## B8 baria
DFT-r2SCAN results
remark: without LO-TO splitting
highest zone-center phonon frequency: 432 cm-1
measured: BaO (Fm-3m): highest zone-centre phonon 146 cm⁻¹ (infrared TO mode)

## hexagonal perovskite Ba3MgIr2O9
DFT-r2SCAN results
remark: without LO-TO splitting
highest zone-center phonon frequency: 745 cm-1

## Cs1 Ga1 H4 (Pnma)
DFT-r2SCAN results
remark: without LO-TO splitting
highest zone-center phonon frequency: 1850 cm-1

## NiTe (nickel monotelluride) (R-3m)
r2SCAN+rVV10 results
remark: without LO-TO splitting
highest zone-center phonon frequency: 248 cm-1

## VO(OH)2 (C2/c)
r2SCAN+U+rVV10 results
remark: without LO-TO splitting
highest zone-center phonon frequency: 3096 cm-1

## Ca2Mo3O8 (P63mc)
r2SCAN+U results
remark: without LO-TO splitting
highest zone-center phonon frequency: 661 cm-1

## ErCuS2 (Pnma)
DFT-r2SCAN results
remark: without LO-TO splitting
highest zone-center phonon frequency: 371 cm-1

## Ca3 Hf1 N6 Zr2 (C2/m)
DFT-r2SCAN results
remark: without LO-TO splitting
highest zone-center phonon frequency: 621 cm-1

## ScFe2Si2 (Pbcm)
DFT-r2SCAN results
remark: without LO-TO splitting
highest zone-center phonon frequency: 494 cm-1

## B1 Ni1 O5 Rh1 (P-1)
r2SCAN+U results
remark: without LO-TO splitting
highest zone-center phonon frequency: 883 cm-1

## CsB3H8 (cesium octahydridotriborate) (Cmcm)
DFT-r2SCAN results
remark: without LO-TO splitting
highest zone-center phonon frequency: 2556 cm-1

## B1 Br1 Mg2 N2 (C2/c)
DFT-r2SCAN results
remark: without LO-TO splitting
highest zone-center phonon frequency: 1757 cm-1

## NiRhAsO6 (P-31c)
r2SCAN+U results
remark: without LO-TO splitting
highest zone-center phonon frequency: 686 cm-1

## Cr2 O6 U1 (P-31m)
r2SCAN+U results
remark: without LO-TO splitting
highest zone-center phonon frequency: 728 cm-1

## SmCrS3 (Pnma)
DFT-r2SCAN results
remark: without LO-TO splitting
highest zone-center phonon frequency: 383 cm-1

## SrBiCuS3 (Pnma)
DFT-r2SCAN results
remark: without LO-TO splitting
highest zone-center phonon frequency: 298 cm-1

## C8H10Br2MnN4O2 (C2/c)
r2SCAN+rVV10 results
remark: without LO-TO splitting
highest zone-center phonon frequency: 3657 cm-1

## Ag1 As1 O8 S2 (R-3)
DFT-r2SCAN results
remark: has imaginary modes; without LO-TO splitting
highest zone-center phonon frequency: 1250 cm-1

## Hf2 N2 Te1 (Immm)
DFT-r2SCAN results
remark: has imaginary modes; without LO-TO splitting
highest zone-center phonon frequency: 661 cm-1

## K5 O4 Sc1 (Pmmn)
DFT-r2SCAN results
remark: without LO-TO splitting
highest zone-center phonon frequency: 571 cm-1

## MgTi2O5 (magnesium dititanate) (P21)
DFT-r2SCAN results
remark: without LO-TO splitting
highest zone-center phonon frequency: 834 cm-1
measured: MgTi2O5 (Cmcm): highest zone-centre phonon 784 cm⁻¹ (at room temperature, by Raman spectroscopy, on a powder)

## C8H8CoN4O2S2 (P21/c)
r2SCAN+rVV10 results
remark: without LO-TO splitting
highest zone-center phonon frequency: 3219 cm-1

## Mg2MnTiN4 (P2/m)
DFT-r2SCAN results
remark: has imaginary modes; without LO-TO splitting
highest zone-center phonon frequency: 713 cm-1

## Ca3 Ni2 O7 (Cmc21)
r2SCAN+U results
remark: without LO-TO splitting
highest zone-center phonon frequency: 571 cm-1

## O24 V1 Zr11 (Pmm2)
r2SCAN+U results
remark: without LO-TO splitting
highest zone-center phonon frequency: 759 cm-1

## Ge2 Mg1 Te3 (Immm)
r2SCAN+rVV10 results
remark: has imaginary modes; without LO-TO splitting
highest zone-center phonon frequency: 191 cm-1

## Nb5 O17 Sr5 (Pnnm)
DFT-r2SCAN results
remark: has imaginary modes; without LO-TO splitting
highest zone-center phonon frequency: 847 cm-1

## tephroite (dimanganese silicate)
r2SCAN+U results
remark: without LO-TO splitting
highest zone-center phonon frequency: 945 cm-1

## Mn2 Se4 V1 (C2/m)
DFT-r2SCAN results
remark: without LO-TO splitting
highest zone-center phonon frequency: 242 cm-1

## F1 Mo1 O4 Tm1 (P21/c)
DFT-r2SCAN results
remark: without LO-TO splitting
highest zone-center phonon frequency: 997 cm-1

## WS2 (P-6m2)
r2SCAN+rVV10 results
remark: without LO-TO splitting
highest zone-center phonon frequency: 442 cm-1
measured: WS2 (P63/mmc): highest zone-centre phonon 438 cm⁻¹ (at 300 K, by infrared reflectance, on a pressed pellet)

## B2 Fe4 Mn1 Si1 (I4/mcm)
DFT-r2SCAN results
remark: without LO-TO splitting
highest zone-center phonon frequency: 593 cm-1